Formula; Symmetry; observed; Method; Result
tetragonal Ga10FeLa2; I4/mmm, No. 139; -; r2SCAN; "maximum atomic magnetic moment μ_max 2.33 μ_B; saturation magnetic polarisation Js 0.00 T; absolute DOS spin polarization at EF 0.0 %; energy by which FM order is favored over the best competing order -28 meV per magnetic atom"
trigonal Co3NaSe6; P-31m, No. 162; -; r2SCAN; "density 5.15 g/cm3; ΔE vs. competing phases 27 meV/atom; crystal binding energy relative to isolated atoms 3.50 eV atom⁻¹; density of states at the Fermi level 0.48 per eV per atom"
RaYMn2O6; Pmc21; -; r2SCAN; V/N 11.8 A^3/atom
tetragonal AgRbTe; P4/nmm, No. 129; -; HSE06; theoretical Eg 1.66 eV
tetragonal ReBaN2; I-42d, No. 122; -; r2SCAN; enthalpy of formation -0.45 eV atom⁻¹
Pb2BeF6; C2/c; -; HSE06; enthalpy of formation -2.75 eV atom⁻¹
rhombohedral Ga2S3; R3m, No. 160; Ga2S3 (monoclinic, Cc): band gap 3.05 eV (single crystal, 300 K, thermoreflectance); HSE06; theoretical Eg 2.64 eV
tetragonal Sn2Co4FeTi; P4/mmm, No. 123; -; r2SCAN; "density 8.82 g/cm3; ΔE vs. competing phases 42 meV/atom; crystal binding energy relative to isolated atoms 4.55 eV atom⁻¹; density of states at the Fermi level 0.14 per eV per atom"
rhombohedral CuCaLiF6; R-3, No. 148; -; r2SCAN; "maximum atomic magnetic moment μ_max 1.21 μ_B; saturation magnetic polarisation Js 0.00 T; energy by which FM order is favored over the best competing order -3 meV per magnetic atom"
TiMoBe4; F-43m; -; r2SCAN; magnetic moment per atom 0.00 Bohr magnetons per atom
tetragonal VNaO3; P4mm, No. 99; VNaO3 (β, metamunirite, Pnma): density 2.92 g/cm³ (calculated from unit cell, X-ray); r2SCAN; "density 3.49 g/cm3; ΔE vs. competing phases 76 meV/atom; crystal binding energy relative to isolated atoms 5.28 eV atom⁻¹"
tetragonal TiCaBaO4; I-4, No. 82; -; r2SCAN; enthalpy of formation -3.15 eV atom⁻¹